Calculated properties

r2SCAN gives MgMn7S4Se4 (P3m1) (in the unit cell of MgZn7S4Se4) a computed energy gap of 0.18 eV. LDA predicts that SnB2O3F2 (P31m) has a computed energy gap of 4.52 eV. In experiments on it, the band gap is 5.1 eV (powder, UV-vis reflectance). HSE06 gives Y3FeInS7 (P6_3) a computed energy gap of 2.95 eV. PBEsol predicts that Fe2TlTe3 (Cmcm) (parallel spin configuration) has a computed energy gap of 0.00 eV. HSE06 gives Rb2SiH6 (Fm-3m) (-2% isotropic strain within the (111) plane) a computed energy gap of 3.20 eV. PBEsol predicts that Zr4CuAl (P4/mmm) has a computed energy gap of 0.00 eV. vdW-DF-C09 predicts that Ir3Pt2Al5 (P4/mmm) (+2% isotropic strain within the (001) plane) has a computed energy gap of 0.00 eV. PBEsol predicts that KCdGeO3F (P-6m2) has a computed energy gap of 0.92 eV. GW (G₀W₀@r²SCAN) gives In2Sc3GaN6 (Pm) a computed energy gap of 2.31 eV. HSE06 gives ScU3Cu8Si8 (I4mm) (+3% isotropic strain within the (001) plane) a computed energy gap of 0.00 eV. evGW0@PBEsol predicts that Ba3GeO (Pnma) (applied [001]–[100] shear of +1.2%) has a computed energy gap of 0.42 eV. As measured, unstrained Ba3GeO (orthorhombic inverse perovskite, Pnma) has a band gap of 0.58 eV (ceramic, 300 K, diffuse reflectance). HSE06 predicts that Ba2PtNiS6 (Fm-3m) (at 3 GPa) has a computed energy gap of 0.00 eV. rVV10 predicts that 2H-tungsten(IV) sulfide (P6_3/mmc) (applied [11-20]–[1-100] shear of +2.4%) has a computed energy gap of 0.94 eV. Experimentally, unstrained WS2 (2H, P63/mmc) has a band gap of 1.35 eV. HSE06 predicts that Hf2Co6C (Fm-3m) has a computed energy gap of 0.00 eV. vdW-DF predicts that CuSn2Sb3 (Cm) has a computed energy gap of 0.00 eV. DD-RSH-CAM predicts that BaCdAsF (P4/nmm) (-1.5% uniaxial strain along [001]) has a computed energy gap of 1.84 eV. PBEsol+DMFT gives CrPt2Al4 (R-3m) a computed energy gap of 0.00 eV. r2SCAN gives YLuAg4O8 (I-4) a computed energy gap of 0.00 eV. PBEsol gives SiAs2O7 (P63/m) (on the lattice of SiP2O7) a computed energy gap of 3.59 eV. HSE06 predicts that Y2Ni4AlGe3 (P-4m2) (under uniaxial strain of -1.5% in the [100] direction) has a computed energy gap of 0.00 eV. PBEsol gives Ba6MgPbO2 (Fm-3m) a computed energy gap of 0.00 eV. DD-RSH-CAM predicts that SrH2F4 (Fddd) has a computed energy gap of 14.14 eV. HSE06 predicts that NbW5Mo6 (Immm) has a computed energy gap of 0.00 eV. HSE06+D3 predicts that SnZrBr6 (C2/m) has a computed energy gap of 2.64 eV.